r²SCAN+U predicts that Ba4SrFeRu2O12 (No. 42) has a mean atomic volume of 15 A^3/atom. HSEsol gives famatinite-type Ga0.75Al0.25As a mean atomic volume of 22 A^3/atom. r2SCAN meta-GGA gives TlIn8Pb2 (No. 139) a mean atomic volume of 28 A^3/atom. r²SCAN+rVV10 predicts that CsRu(CN)3 (No. 217) has a mean atomic volume of 17 A^3/atom. vdW-DF-cx gives HfNb2S9 (No. 11) (without spin polarization) a mean atomic volume of 18 A^3/atom. r2SCAN meta-GGA predicts that TaMo2Si6 (No. 139) has a mean atomic volume of 14 A^3/atom. r²SCAN+rVV10 predicts that ordered PtGe0.75Si0.25Te (No. 146) has a mean atomic volume of 20 A^3/atom. HSE06 hybrid DFT predicts that calcium-ferrite-type CaGa2O4 (Pnma) has a mean atomic volume of 10 A^3/atom. Measurements on CaGa2O4 (P21/c) find a volume of 13.29 Å³/atom (diffraction). r²SCAN+rVV10 predicts that MgAl14O18(NO3)2(OH)6 (R-3) has a mean atomic volume of 9 A^3/atom. r2SCAN meta-GGA gives w-boron nitride a mean atomic volume of 6 A^3/atom. As measured, BN (F-43m) has a volume of 5.91 Å³/atom (diffraction). r2SCAN meta-GGA predicts that WMn3B4 (No. 11) has a mean atomic volume of 9 A^3/atom. r2SCAN meta-GGA gives CdGa2SnN4 (Pmn21) a mean atomic volume of 13 A^3/atom.